DFT results

DFT-LDA gives WMn2AlB4 (Pmmm) (remark: doubtful: it includes the strain energy of another functional's geometry) a formation energy per atom of -0.38 eV/atom.

HSE06 hybrid DFT predicts that intermetallic TiIr2Al5 (I4/mmm) has a theoretical band gap of 0.00 eV.

r²SCAN0 gives Rb2SiH6 (Fm-3m) (-3% (111) biaxial strain, out-of-plane dimension fixed) a theoretical smallest direct gap of 4.743 eV, an energy difference ΔE with respect to the unstrained lattice of 4.649 meV per atom and a mean in-plane normal stress in the tension-positive convention of -1.670 GPa.

DFT (PBEsol) gives CoPtCu5 (R3m) (+1.2% biaxial strain in the (0001) plane) a net magnetic moment μ of 0.22 Bohr magnetons per atom.

MVS gives the calcium gold fluoride CaAuF5 (P-1) (remark: doubtful) an electron band mass of 4.10 m_0.

HSE06 hybrid DFT predicts that ZnSnSeTe (Amm2) (remark: doubtful: it includes the strain energy of another functional's geometry) has a formation energy per atom of -0.15 eV/atom.

r²SCAN+D4 predicts that C7H7ClO4 (P-1) (under biaxial strain of +3% in the (010) plane) has a theoretical smallest direct gap of 3.141 eV.

r2SCAN meta-GGA predicts that Pb3CdSnTe5 (R3m) (R3m order with 29% unlike pairs) has a mean atomic volume of 32.9 Å^3/atom.

SevenNet-l3i5 (machine-learned potential) gives the cesium bismuth niobium selenide CsBi2NbSe6 (C2/m) (remark: doubtful: it relaxed to a cell whose proportions differ from the given one's by over 8%) a bulk modulus B0 of 12 GPa.

r2SCAN meta-GGA predicts that the titanium oxide TiO2 (P42/mnm) (at the lattice parameters of NbO2) has a theoretical smallest direct gap of 2.473 eV. When unstrained TiO2 (rutile, P42/mnm) is measured, the smallest direct gap is 3.2 eV.

MACE-MPA-0 (machine-learned potential) gives Ta4GaGeC2 (P-6m2) a bulk modulus B0 of 211 GPa.

DFT-LDA gives ErSeBr (Pmmn) (remark: not the ground state) a net magnetic moment μ of 0.99 Bohr magnetons per atom.

PET-OMat-S (machine-learned potential) gives intermetallic Mn8Sn (I4/mmm) a mean atomic volume of 11.9 Å^3/atom.

DFT (PBEsol) predicts that the zirconium boride Zr3B2 (P4/mbm) has a DOS within ~0.2 eV of EF of 0.981 states/eV per atom.

HISS+SOC predicts that Pb3Cd2S5 (I4/mmm) has an electron band mass of 0.21 m_0.

r²SCAN+D3(BJ) predicts that 3R-MoS2 (R3m) ([11-20], [0001] shear strain component = +4.5%) has a hole effective mass (harmonic mean over directions) of 0.706 m_0, an energy difference ΔE with respect to the unstrained lattice of 1.986 meV per atom and a tangential stress of 0.780 GPa. When unstrained MoS2 (2H, P63/mmc) is measured, the hole mass is 0.8 m_e (in the basal plane, 20 K, ARPES).

TASK predicts that Cd2GeS4 (I-42m) has a theoretical smallest direct gap of 3.565 eV.

vdW-DF-cx gives the lead carbide Pb2C (Fm-3m) a theoretical band gap of 0.00 eV.

DFT-LDA predicts that AuS2Cl (C2221) (remark: doubtful: it relaxed to a cell whose proportions differ from the given one's by over 8%) has a formation energy per atom of -0.31 eV/atom.

DFT (PBEsol) predicts that the rubidium titanium tungsten nitride Rb2TiWN4 (I-4) (at the lattice parameters of K2TiWN4) has a theoretical band gap of 1.87 eV.

rVV10+U gives intermetallic GdPd2Ga3 (P6/mmm) (at the lattice parameters of GdPd2Al3) a net magnetic moment μ of 1.21 Bohr magnetons per atom.

EAM (force field) predicts that intermetallic Co3Ni2 (P-3m1) has a c44 of 60.23 GPa, a Poisson's ratio (Voigt–Reuss–Hill average) of 0.324, a polycrystalline P-wave velocity of 5.508 km s⁻¹, a speed of sound (shear waves, polycrystal) of 2.813 km s⁻¹ and an elastic Debye temperature θD of 421.1 K.

HSEsol gives intermetallic WNb5Al2 (P-4m2) (at the lattice parameters of WMo5Al2) a DOS within ~0.2 eV of EF of 0.883 states/eV per atom.

r2SCAN meta-GGA gives theta-Al2Cu (I4/mcm) (+2.4% biaxial strain in the (100) plane, other dimensions held) a theoretical band gap of 0.00 eV. As measured, unstrained Al2Cu (Al2Cu type, I4/mcm) has a band gap of 0 eV (a metal, no gap).

HSE06 hybrid DFT gives Rb2BaSiSe4 (I-42m) a theoretical band gap of 2.98 eV.

PBEsol+DMFT gives intermetallic MnFe3Ni3 (R3m) a largest long-lived d-shell local moment in the paramagnetic state of 1.339 Bohr magnetons, a max. d-shell μ_inst of 2.185 Bohr magnetons and a quasiparticle mass enhancement of 2.249.

HSE06 hybrid DFT gives rocksalt CaO (Fm-3m) a mean atomic volume of 13.9 Å^3/atom. In experiments on it, the volume is 13.92 Å³/atom (298 K, diffraction).

DFT (PBEsol) gives FeAuBi4 (P2/m) a net magnetic moment μ of 0.24 Bohr magnetons per atom.

SevenNet-l3i5 (machine-learned potential) predicts that intermetallic NbMoCo10 (R-3) has a Voigt–Reuss–Hill shear modulus of 61.49 GPa, a VRH Young's modulus of 167.4 GPa, a c11 of 289.4 GPa, a c12 of 190.4 GPa, a c13 of 126.9 GPa and a c33 of 338.8 GPa.

r2SCAN meta-GGA gives Ag3NO3Se (R3c) an electron band mass of 0.47 m_0.

r2SCAN meta-GGA predicts that the magnesium cadmium zinc oxide MgCd2Zn2O5 (Cc) has an electron band mass of 0.18 m_0.

r2SCAN meta-GGA gives the potassium iron oxide KFeO3 (Pm-3m) a DOS within ~0.2 eV of EF of 0.316 states/eV per atom, a spin polarization ratio near the Fermi energy of -51.63 %, a Voigt–Reuss–Hill shear modulus of 97.01 GPa, a VRH Young's modulus of 234.8 GPa, a c11 of 268.6 GPa and a c44 of 94.88 GPa.